With DFT-PBEsol, we obtain for Cs2RbAsF6 (Fm-3m) (+1.6% uniaxial strain along [110]) a lowest ω_opt(Γ) (< 0 if imaginary) of -57.28 cm⁻¹.

Calculations on AsCuSe (P-3m1) with r²SCAN+D3(BJ) yield an electronic density of states near the Fermi level (within about 0.2 eV) of 0.277 states/eV per atom.

With DFT-PBEsol, we obtain for Cu2SiS3 (Cmc21) (+2% uniaxial strain along [100]) a lowest ω_opt(Γ) (< 0 if imaginary) of 65.92 cm⁻¹, an average high-frequency dielectric constant of 9.120 and an isotropically averaged refractive index n(λ → ∞) of 3.020.

With DFT-HSE06, we obtain for CHf2N2Ta2 (Imm2) a lowest ω_opt(Γ) (< 0 if imaginary) of 119.7 cm⁻¹.

With DFT-r2SCAN, we obtain for Pd2Ti3W (Cmmm) (P = 3 GPa) a V/N of 15 Å^3/atom.

With DFT-PBEsol, we obtain for Au3Cu (Pm-3m) (biaxial ε_∥ = -2%, (110) plane) (remark: doubtful: the k-mesh, or the interpolation on it, may be too coarse) an electronic density of states near the Fermi level (within about 0.2 eV) of 0.280 states/eV per atom and a mean Fermi speed of 8.673 10⁵ m/s.

Calculations on MgGeN2 (R3m) with AM05 (remark: doubtful: the gap is so narrow that the bands may be crossed or inverted) yield a theoretical E_g of 0.1 eV. As measured, MgGeN2 (Pna21) has a band gap of 4.28 eV (film, optical transmittance).

Calculations on AlBAsSb (Pmm2) (+0.5% biaxial strain in the (001) plane) with MGGAC (remark: doubtful: the gap is so narrow that the bands may be crossed or inverted) yield a theoretical E_g of 0.1 eV.

With r²SCAN+D4, we obtain for S5Sr4Zn (I4/mmm) a directionally averaged hole effective mass (harmonic mean) of 0.872 m_0.

Calculations on HgSeTeZn (Cc) with DFT-r2SCAN yield a heat of formation of -0.5 eV per atom.

With DFT-PBEsol, we obtain for In2SSn (I-42d) (biaxial ε_∥ = -1.5%, (001) plane) a lowest ω_opt(Γ) (< 0 if imaginary) of 35.47 cm⁻¹.

With PET-OMAD-S (machine-learned potential), we obtain for Mo3Nb2Ru4 (P-3m1) (remark: without LO-TO splitting) a highest Γ-point phonon frequency of 233 cm⁻¹.

With SevenNet-l3i5 (machine-learned potential), we obtain for IrLaPt (Imma) (remark: without LO-TO splitting) a highest Γ-point phonon frequency of 180 cm⁻¹.

With DFT-HSE06, we obtain for O6PbSrTi2 (Pmm2) a theoretical E_g of 3.4 eV. In the lab, Pb0.5Sr0.5TiO3 (alloy) shows an optical gap of 3.55 eV (film).

Calculations on Hf2NZr (Cmmm) with r²SCAN+rVV10 yield a heat of formation of -1.1 eV per atom.

With PET-OMat-S (machine-learned potential), we obtain for IrRh2W (Cmcm) a Hill shear modulus of 159.0 GPa, a modulus of elasticity (Hill average) of 407.5 GPa, a highest Γ-point phonon frequency of the simulation cell of 243.8 cm⁻¹, a mixing energy relative to WIr3 and WRh3 in the P63/mmc structure of -11.07 meV per atom, a ν_VRH of 0.281 and a speed of sound (longitudinal, polycrystalline) of 5.589 km/s.

With PBEsol on HSE06 bands + spin-orbit coupling, we obtain for AlGaN2 (Cm) a directionally averaged electron mobility at 300 K of 993.9 cm²/(V s) and an isotropically averaged hole mobility (T = 300 K) of 87.93 cm²/(V s). Experimentally, Al0.5Ga0.5N (alloy, P63mc) has an electron mobility of 74 cm²/(V s) (film, 4.4e+18 carriers per cm³, n-type, Si-In co-doped). Experimentally, Al0.5Ga0.5N (alloy, wurtzite, P63mc) has a hole mobility of 2.7 cm²/(V s) (film, 2.2e+17 carriers per cm³, p-type, Mg-doped, on AlN/sapphire template).

With PBEsol+D3(BJ), we obtain for AlAs3GaIn (Pmm2) a m_e* of 0.04 m_0.

Calculations on TiTaMnPt (F-43m) with DFT-HSE06 (remark: doubtful: the cell is unstable against strain in DFT) yield a Hill shear modulus of 63.01 GPa, a modulus of elasticity (Hill average) of 173.1 GPa, an elastic constant C11 of 262.7 GPa, an elastic constant C12 of 210.4 GPa, an elastic constant C44 of 112.0 GPa and a ν_VRH of 0.373.

With HISS, we obtain for InOTi3 (Pm-3m) (remark: doubtful) a V/N of 16 Å^3/atom.

Calculations on Ba2LuAsO6 (Fm-3m) with DFT-r2SCAN yield a static dielectric constant of 19.

With DFT (LDA), we obtain for TiSnSe4 (C2/m) an electronic density of states near the Fermi level (within about 0.2 eV) of 0.409 states/eV per atom.

With DFT-HSE06, we obtain for Ag2CuMg (I4/mmm) a V/N of 16 Å^3/atom.

With DFT (LDA), we obtain for C3HfN3V5 (P3m1) an electronic density of states near the Fermi level (within about 0.4 eV) of 0.537 states/eV per atom.